Calculated properties

At the r2SCAN+rVV10 level, Sc2MgO (R-3m) shows a compression modulus of 83 GPa. According to HSEsol, Ba₇B₄S₁₃ (C2/c) has a calculated minimum direct band gap of 3.33 eV, a calculated density of 3.91 g/cm3 and a ΔE vs. competing phases of -12 meV/atom. According to DFT-r2SCAN, ScNbC₂ (R3̄m) has an atomic volume of 11.8 Å³/atom. Experiment gives Ca2Ta2O7 (Fd-3m) a volume of 12.67 Å³/atom (diffraction). At the DFT-r2SCAN level, Ca₂Ta₂O₇ (C2/m) shows an atomic volume of 16.0 Å³/atom.